DFT results

## cubic iron (Fe) in Fm-3m, (111) surface, 11.8 Å film
DFT (PBEsol) results
remark: doubtful
electron work function: 5.29 eV
observed: Fe (Im-3m): work function 4.3 eV (single crystal, (111) face)

## alpha-silicon nitride in P31c, Ce_Si center (site 1 of 2), 1 in 12
DFT (PBE) results
computed maximum bandgap in the neighbourhood of the Fermi energy: 1.468 eV
computed HOMO-LUMO energy gap ΔEHL: 1.468 eV
observed: undoped Si3N4 (P31c): optical gap 5.6 eV (powder, diffuse reflectance edge)

## Ge2SnN4 in I-42d
DFT (PBEsol) results
effective mass of electrons: 0.13 m_e

## α′-Ag3In in Pm-3m, V_In^{0} center, 32-atom cell
DFT (PBE) results
mean outward displacement of first-shell atoms from the defect site: -0.054 angstrom
maximum atomic displacement in the host lattice: 0.054 angstrom